Simulation summary

formula & space group & case & functional & atomic volume [Å³/atom] & experimental value \\
\hline
elpasolite Cs$_2$LiLaI$_6$ & - & - & PET-OMAD-S (machine-learned potential) & 42.7 & - \\
MgHg2STe2 & Cm & at 2 GPa & PBEsol & 29.3 & - \\
LaVO$_4$ (lanthanum vanadate) & I4$_1$/a, No. 88 & - & PBEsol & 13.2 & LaVO4 (P21/c): volume = 13.91 Å³/atom (diffraction) \\
H$_4$Pb$_2$CuO$_4$Br$_2$ & P4mm, No. 99 & - & SevenNet-l3i5 (machine-learned potential) & 16.6 & - \\
Mg$_2$La$_2$Sb$_2$N & I4/mmm, No. 139 & - & r²SCAN+D3(BJ)-ATM & 23.8 & - \\
CaAgAsS$_4$ & I$\bar{4}$, No. 82 & - & HSE06 & 28.4 & - \\
CrIr$_5$ & P$\bar{6}$2m, No. 189 & - & r2SCAN & 13.8 & - \\
PdCu$_2$Te$_6$ & P$\bar{3}$1m, No. 162 & biaxial ε$_∥$ = +1.5%, (0001) plane & MACE-MPA-0 (machine-learned potential) & 24.6 & - \\